DFT results

Calculations on As2Sb2Se3Te3 in Cm with PBE+D3(BJ) yield a ΔEf of -0.1 eV atom⁻¹.
With PET-MAD-S 1.6 (machine-learned potential), we obtain for ZnTiI6 in R-3 a compression modulus of 25 GPa.
With PBEsol+D3, we obtain for zinc blende aluminum monophosphide an atomic volume of 20 A^3/atom.
With SevenNet-0+D3(BJ) (machine-learned potential), we obtain for Sc2I3Br3 in R3 a lowest optical-branch frequency at the BZ center (negative for an imaginary mode) of 41.02 cm⁻¹.
Calculations on GaAlN2 in P3m1 (+3% biaxial strain in the (0001) plane, other dimensions held) with vdW-DF2 yield an average electron effective mass of 0.22 m0.
Calculations on Mg6O5S in P2/m (-2.25% uniaxial strain along [010], other dimensions held) with PBEsol yield an average electron effective mass of 0.32 m0.
With SevenNet-0 (machine-learned potential), we obtain for Ti2Pd3AlCl2 in I-4m2 (remark: doubtful: it includes the strain energy of another functional's geometry) a ΔEf of -0.8 eV atom⁻¹.
Calculations on Sn3GeSi2N8 in Pm with PBEsol yield an average electron effective mass of 0.24 m0.
With LDA, we obtain for Ga7N2P5 in R3m (+1.5% biaxial strain in the (0001) plane) an atomic volume of 18 A^3/atom.
Calculations on Hf4Ni7Ge6 in Im-3m (+1.5% biaxial strain in the (001) plane) with SevenNet-0 (machine-learned potential) yield an E_strained − E_unstrained of 4.246 meV atom⁻¹ and an average in-plane stress (σxx + σyy)/2 (tensile > 0) of 3.078 GPa.
Calculations on Sn3Se2Te in P-3m1 (-0.75% biaxial strain in the (0001) plane) with PBE (remark: without LO-TO splitting) yield an ω_max(Γ) of 148 cm⁻¹.
With PBE+D3(BJ), we obtain for WS2 (tungsten(IV) sulfide) in P63/mmc (-2.4% biaxial strain in the (0001) plane) an atomic volume of 17 A^3/atom. As measured, unstrained WS2 (P63/mmc) has a volume of 17.68 Å³/atom (diffraction).
Calculations on hexagonal WSi2 in P6222 with PBEsol yield a compression modulus of 232 GPa. Experimentally, WSi2 (I4/mmm) has a bulk modulus of 222 GPa.
Calculations on a 2D sheet of WMoSe4 (+1.5% biaxial strain in its plane) with LDA yield an ionization potential (IP) of 5.5 eV.
Calculations on RuSi (ruthenium monosilicide) in P213 (on the lattice of FeSi) with HSE06 (remark: doubtful: the step to a band edge, which was taken from another method's bands, may not hold here) yield a computed smallest direct gap of 0.417 eV.
With PBEsol+D3(BJ), we obtain for NaO in P63/mmc a computed band gap Eg of 0.0 eV.
Calculations on Al3P2As in Imm2 with r2SCAN yield a directionally averaged hole effective mass (harmonic mean) of 0.366 m0, an isotropic shear modulus μ (Hill approximation) of 49.87 GPa, an aggregate Young's modulus Y (VRH) of 125.4 GPa, a ν_VRH of 0.257 and a HV (empirical estimate) of 7.530 GPa.
Calculations on PdMn in Pm-3m (on the lattice of HgMn) with PBE yield a total magnetic moment per atom of 0.0 Bohr magnetons per atom.
With SevenNet-0 (machine-learned potential), we obtain for TaNbO5 in Pmm2 an atomic volume of 14 A^3/atom.
With r2SCAN+D3(BJ), we obtain for a 2D sheet of BP (boron monophosphide) an ionization potential (IP) of 5.2 eV.
Calculations on Sr2NiMoO6 in I4/m (+2% uniaxial strain along [100]) with PBEsol (remark: doubtful) yield a directionally averaged hole effective mass (harmonic mean) of 0.680 m0.
Calculations on Pd2CoNi in P3m1 with PBEsol yield an atomic volume of 13 A^3/atom.
Calculations on Mg2Ti3O8 in P63mc with r2SCAN+rVV10 (remark: doubtful) yield a directionally averaged hole effective mass (harmonic mean) of 3.944 m0.
With r2SCAN, we obtain for In2GaSb3 in I-4m2 an atomic volume of 33 A^3/atom.